First-principles data

AgTaO3 (Pm-3m); DFT (PBEsol); volume: 12.4 Å3/atom; vs experimental value: AgTaO3 (R3c): volume = 12.10 Å³/atom (diffraction)